Computed values

FeCoCs2Se4 (C2) by r2SCAN+rVV10 → average volume per atom 30.7 Å^3/atom
BiInAu2La2 (I-42d) by DFT-PBE → average volume per atom 29.5 Å^3/atom
Pb2AgNaF6 (R3) by r2SCAN+rVV10 → average volume per atom 15.4 Å^3/atom
Ra2BiO4 (Cmmm) by DFT-r2SCAN → average volume per atom 19.3 Å^3/atom
Ti2GaNaO6 (Pmm2) by DFT-r2SCAN → average volume per atom 12.8 Å^3/atom
CoSbS (R3m) by DFT-r2SCAN → average volume per atom 18.9 Å^3/atom [measured: CoSbS (Pmn21): volume 17.15 Å³/atom (diffraction)]
HgAs2 (I4122) by r2SCAN+rVV10 → average volume per atom 25.3 Å^3/atom
Cd3AsAt3 (P3m1) by r2SCAN+rVV10 → average volume per atom 36.0 Å^3/atom